Simulation summary

Fe1 La1 Ni4 (P-6m2), +2.4% (11-20) biaxial strain by DFT-PBEsol -> a-axis length 5.019 angstrom, unit-cell edge length c 4.009 angstrom, ρ 8.354 g cm⁻³, average distance from each atom to its closest neighbor 2.512 angstrom, shortest bond length from Fe to its first coordination sphere 2.447 angstrom, largest Fe–ligand distance in the first coordination shell 2.499 angstrom
Ca5 Co2 Hg1 (I4/mcm) by DFT-PBE -> a-axis length 7.686 angstrom, unit-cell edge length c 14.91 angstrom
B3 Ca1 Mn1 O7 (Cmme) by PBE+U -> a-axis length 8.078 angstrom, unit-cell edge length b 11.85 angstrom, unit-cell edge length c 4.602 angstrom
Al9 Fe4 La16 (Amm2) by DFT-PBE -> a-axis length 10.87 angstrom, unit-cell edge length b 15.66 angstrom, unit-cell edge length c 9.048 angstrom
Hf1 Pt1 Si1 (Pnma), ε_[001] = -3%, uniaxial by DFT-PBEsol -> a-axis length 6.593 angstrom, unit-cell edge length b 3.912 angstrom, unit-cell edge length c 7.286 angstrom, ρ 14.20 g cm⁻³, average distance from each atom to its closest neighbor 2.513 angstrom, shortest bond length from Si to its first coordination sphere 2.423 angstrom; vs expt.: Hf1 Pt1 Si1 (Pnma): a = 6.544, b = 3.88, c = 7.5 Å (X-ray diffraction, on the paper's own axes)
In4TeSeS2 (Pm), -2.25% biaxial strain in the (001) plane by DFT-PBEsol -> a-axis length 4.498 angstrom, unit-cell edge length b 4.019 angstrom, unit-cell edge length c 11.10 angstrom, ρ 6.042 g cm⁻³, average distance from each atom to its closest neighbor 2.608 angstrom, shortest bond length from Te to its first coordination sphere 2.824 angstrom
C1 Ge2 Si3 (Imm2) by DFT-PBE -> a-axis length 3.640 angstrom, unit-cell edge length b 11.03 angstrom, unit-cell edge length c 5.208 angstrom, ρ 3.837 g cm⁻³, average distance from each atom to its closest neighbor 2.095 angstrom, shortest bond length from Ge to its first coordination sphere 2.373 angstrom
alpha-cesium lead bromide, +3% (111) biaxial strain by DFT-PBEsol -> a-axis length 5.909 angstrom, ρ 4.682 g cm⁻³, average distance from each atom to its closest neighbor 3.180 angstrom, shortest bond length from Br to its first coordination sphere 2.954 angstrom, largest Br–ligand distance in the first coordination shell 2.954 angstrom, strain along the (111) plane normal -3.977 %; vs expt.: unstrained CsPbBr3 (orthorhombic, Pnma): density 4.87 g/cm³ (300 K); unstrained CsPbBr3 (perovskite, Pm-3m): a = 5.874 Å (high-temperature form)
Mg5 Pb1 S3 Se3 (Cm) by DFT-r2SCAN -> a-axis length 15.10 angstrom, unit-cell edge length b 4.184 angstrom, unit-cell edge length c 10.10 angstrom, ρ 3.511 g cm⁻³, average distance from each atom to its closest neighbor 2.503 angstrom, ∠(a, c) of the conventional cell 101.0 degrees
rhombohedral bismuth ferrite (R3c) by DFT-PBEsol -> a-axis length 5.544 angstrom, unit-cell edge length c 13.66 angstrom, ρ 8.573 g cm⁻³, average distance from each atom to its closest neighbor 2.011 angstrom; vs expt.: a = 5.572, c = 13.835 Å (10 K, diffraction), density 8.31 g/cm³ (polycrystal, pycnometer)
Au3 Cu5 Sb8 (P-3m1) by DFT-r2SCAN -> a-axis length 4.279 angstrom, unit-cell edge length c 21.08 angstrom, ρ 9.352 g cm⁻³, average distance from each atom to its closest neighbor 2.682 angstrom, shortest bond length from Au to its first coordination sphere 2.679 angstrom, largest Au–ligand distance in the first coordination shell 2.878 angstrom
IrPt2PdSi4 (Pm), +1.5% uniaxial strain along [001] by DFT-PBE -> a-axis length 5.550 angstrom, unit-cell edge length b 3.554 angstrom, unit-cell edge length c 6.128 angstrom, ρ 11.01 g cm⁻³, average distance from each atom to its closest neighbor 2.429 angstrom, shortest bond length from Ir to its first coordination sphere 2.421 angstrom
Cs1 Sb2 Se4 (P-1) by DFT-PBEsol -> a-axis length 6.465 angstrom, unit-cell edge length b 7.088 angstrom, unit-cell edge length c 9.669 angstrom, ρ 5.490 g cm⁻³, average distance from each atom to its closest neighbor 2.713 angstrom, shortest bond length from Cs to its first coordination sphere 3.561 angstrom
sodium hydrogen selenate (P2_1/c) by DFT-r2SCAN -> a-axis length 5.255 angstrom, unit-cell edge length b 7.908 angstrom, unit-cell edge length c 9.277 angstrom, ρ 3.095 g cm⁻³, average distance from each atom to its closest neighbor 1.554 angstrom, ∠(a, c) of the conventional cell 111.6 degrees; vs expt.: a = 5.295, b = 7.873 Å (diffraction structure determination, on the paper's own axes)
B4 Nd1 Ni4 (P4_2/n) by DFT-PBE -> a-axis length 7.222 angstrom, unit-cell edge length c 3.734 angstrom
GeSiO4 (Cmmm), -2% uniaxial strain along [001] by DFT-PBEsol -> a-axis length 6.131 angstrom, unit-cell edge length b 6.174 angstrom, unit-cell edge length c 2.739 angstrom, ρ 5.276 g cm⁻³, average distance from each atom to its closest neighbor 1.808 angstrom, shortest bond length from O to its first coordination sphere 1.786 angstrom
Mo1 S2 Se2 W1 (P-6m2), -3% (0001) biaxial strain by PBE+D3(BJ) -> a-axis length 3.117 angstrom, unit-cell edge length c 12.55 angstrom, ρ 7.889 g cm⁻³, average distance from each atom to its closest neighbor 2.452 angstrom, shortest bond length from W to its first coordination sphere 2.511 angstrom, largest W–ligand distance in the first coordination shell 2.511 angstrom
Al2 Ta1 Ti1 (C2/m), ε_[010] = +1.5%, uniaxial by DFT-r2SCAN -> a-axis length 11.80 angstrom, unit-cell edge length b 4.055 angstrom, unit-cell edge length c 9.072 angstrom, ρ 7.202 g cm⁻³, average distance from each atom to its closest neighbor 2.816 angstrom, shortest bond length from Ta to its first coordination sphere 2.815 angstrom
N3 Nb2 Ta1 (P-3m1), at 10 GPa by DFT-r2SCAN -> a-axis length 3.094 angstrom, unit-cell edge length c 7.544 angstrom, ρ 10.85 g cm⁻³, average distance from each atom to its closest neighbor 2.175 angstrom, shortest bond length from Nb to its first coordination sphere 2.191 angstrom, largest Nb–ligand distance in the first coordination shell 2.205 angstrom
Nb1 S2 Se2 W1, 2D slab, +0.5% uniaxial strain along the shortest lattice vector by DFT-PBEsol -> a-axis length 3.311 angstrom, unit-cell edge length b 5.711 angstrom, average distance from each atom to its closest neighbor 2.452 angstrom, thickness excluding van der Waals radii 3.243 angstrom, shortest bond length from W to its first coordination sphere 2.394 angstrom, largest W–ligand distance in the first coordination shell 2.544 angstrom
GeY2Sb2Te7 (P3m1), -3% biaxial strain in the (0001) plane by rev-vdW-DF2 -> a-axis length 4.169 angstrom, unit-cell edge length c 24.55 angstrom, ρ 6.232 g cm⁻³, average distance from each atom to its closest neighbor 2.981 angstrom, shortest bond length from Y to its first coordination sphere 2.980 angstrom, largest Y–ligand distance in the first coordination shell 3.124 angstrom
Mg2 O5 Zn3 (C2/m) by DFT-PBE -> a-axis length 9.613 angstrom, unit-cell edge length b 4.296 angstrom, unit-cell edge length c 6.799 angstrom, ρ 5.413 g cm⁻³, average distance from each atom to its closest neighbor 2.127 angstrom, ∠(a, c) of the conventional cell 134.8 degrees
Nb2 O6 Sn1 (P-3m1), at 6 GPa by DFT-r2SCAN -> a-axis length 3.594 angstrom, unit-cell edge length c 8.869 angstrom, ρ 6.702 g cm⁻³, average distance from each atom to its closest neighbor 2.050 angstrom, shortest bond length from Sn to its first coordination sphere 2.357 angstrom, largest Sn–ligand distance in the first coordination shell 2.357 angstrom
CoPd3 (Pm-3m) by DFT-PBEsol -> a-axis length 3.798 angstrom, ρ 11.46 g cm⁻³, average distance from each atom to its closest neighbor 2.686 angstrom